orthorhombic CsCuZrS₃ (Cmcm) | B3LYP | lattice constant a: 3.863 Å | lattice constant b: 15.847 Å | lattice constant c: 10.014 Å; vs experiment: a = 3.781 Å (single crystal, 293 K, single-crystal X-ray diffraction, on the paper's own axes)
TbMnO3 (Pnma) | hybrid DFT (HSE06) | lattice constant a: 5.881 Å | lattice constant b: 7.332 Å | lattice constant c: 5.281 Å; vs experiment: a = 5.3, b = 5.853, c = 7.399 Å (orthorhombic perovskite, single crystal, Pbnm setting, single-crystal X-ray diffraction, on the paper's own axes)
scheelite-type PbWO4 (I41/a) | r2SCAN+rVV10 | lattice constant a: 5.454 Å | lattice constant c: 11.924 Å; vs experiment: a = 5.5, c = 12.12 Å (diffraction)
monoclinic Rb₂Zn₃(SeO₃)₄ (P2₁/c) | DFT-PBEsol | lattice constant a: 14.157 Å | lattice constant b: 6.995 Å | lattice constant c: 14.936 Å | cell angle β: 95.01 degrees
orthorhombic PrNi (Cmcm) | DFT (r2SCAN) | lattice constant a: 3.848 Å | lattice constant b: 10.688 Å | lattice constant c: 4.313 Å; vs experiment: a = 3.831, b = 10.543, c = 4.369 Å (diffraction, on the paper's own axes)
LiEuPSe4 (Ama2) | DFT-PBE | lattice constant a: 9.767 Å | lattice constant b: 9.941 Å | lattice constant c: 7.529 Å; vs experiment: a = 10.559, b = 10.415, c = 6.492 Å (crystal structure refinement, on the paper's own axes)
double perovskite Cs2NaFeCl6 (Fm-3m) | vdW-DF2 | lattice constant a: 10.550 Å; vs experiment: a = 10.34 Å (300 K, diffraction)
C15 YFe₂ | r2SCAN+D4 | lattice constant a: 7.337 Å; vs experiment: a = 7.363 Å